DFT results

crystal, symmetry, case, measured, method, remark, result
LiNbOsSn, F-43m, -, -, MS0, -, hole conductivity effective mass (directional harmonic mean) 0.467 m0
Ba2SrRuO6, R-3, -, -, MACE-MPA-0 (machine-learned potential), -, bulk modulus 96 GPa
Co5Al6, Immm, uniaxial [100] strain of +0.8%, -, r2SCAN meta-GGA, -, mean atomic volume 12 Å³ per atom
SrZnO2, R-3m, -, -, r2SCAN meta-GGA, -, electron band mass 0.54 m0
TaAs2, C2/m, -, -, revTPSS, -, calculated bandgap energy 0.0 eV
Mn3CuAl4, Pmmm, under biaxial strain of -1.2% in the (001) plane, -, MS-B86bl, -, electronic density of states near the Fermi level (within about 0.2 eV) 0.609 states/eV per atom; spin polarization near the Fermi level -38.20 %; largest on-site spin moment 2.198 μ_B
ScGe3O6H3, R3m, -, -, r2SCAN meta-GGA, doubtful, hole conductivity effective mass (directional harmonic mean) 4.137 m0
NbCu2, P6/mmm, -, -, r2SCAN meta-GGA, -, bulk modulus 181 GPa
PdRuF6, P-3, -, -, BEEF-vdW, -, magnetization M 0.0 μ_B/atom
CrAu5, Cmmm, uniaxial [010] strain of -2.4%, -, PET-OMat-S (machine-learned potential), -, mean atomic volume 17 Å³ per atom
Sc2FeTl4Sn2, I4/mmm, -, -, DFT-LDA, doubtful, E_f -0.1 eV atom⁻¹
MnIr3, I4/mmm, magnetic configuration: parallel, -, r2SCAN meta-GGA, -, magnetization M 0.8 μ_B/atom
Fe2Sn, P-3m1, -, Fe2Sn (P63/mmc): volume 13.45 Å³/atom (diffraction), r2SCAN meta-GGA, doubtful, mean atomic volume 15 Å³ per atom
RbKCu4Cl4I2, Pm, "ε_biax = +4.5% in the (100) plane, all other strains zero", -, r2SCAN meta-GGA, doubtful, hole conductivity effective mass (directional harmonic mean) 5.779 m0
Pd2AlSn, P21/c, uniaxial [001] strain of -2.4%, -, HSE06 hybrid DFT, -, mean atomic volume 17 Å³ per atom
HfGeN2O, Cc, under biaxial strain of -0.5% in the (001) plane, -, PET-MAD-S 1.6+D3(BJ) (machine-learned potential), -, ΔE vs. the undeformed cell 0.393 meV/atom; average of the two in-plane principal stresses (tension taken as positive) -0.739 GPa
K2HgSiTe4, I-42m, -, -, PET-MAD-S 1.6 (machine-learned potential), -, E_f -0.7 eV atom⁻¹
Na2PuCl6, C2/m, -, -, DFT (PBEsol), -, "⟨dNN⟩ (Na site, 5-fold coordination) 2.814 Å"
Fe3Ir, P4/mmm, -, -, DFT (PBEsol), -, magnetization M 2.2 μ_B/atom
Ta2WGe2, P4/mbm, under biaxial strain of +3% in the (001) plane, -, DFT-LDA, -, calculated bandgap energy 0.0 eV
CaCd, Pnma, -, -, DFT (PBEsol), -, mean atomic volume 29 Å³ per atom
In2Ga3P4As, Cm, "uniaxial ε_[100] = +2%, ε⊥ = 0", -, r2SCAN meta-GGA, -, ΔE vs. the undeformed cell 4.058 meV/atom; uniaxial stress σ (positive in tension) 2.905 GPa
MgHf3N, Pm-3m, -, -, WC, -, electronic density of states near the Fermi level (within about 0.2 eV) 0.558 states/eV per atom; VRH shear modulus G 70.50 GPa; Hill-averaged Young's modulus 182.5 GPa; elastic stiffness constant C11 250.1 GPa; elastic stiffness constant C12 96.58 GPa; elastic stiffness constant C44 66.59 GPa
AgLi2IrH6, P-3m1, "ε_biax = +1% in the (0001) plane, all other strains zero", -, HSE06 hybrid DFT, -, calculated smallest direct gap 3.871 eV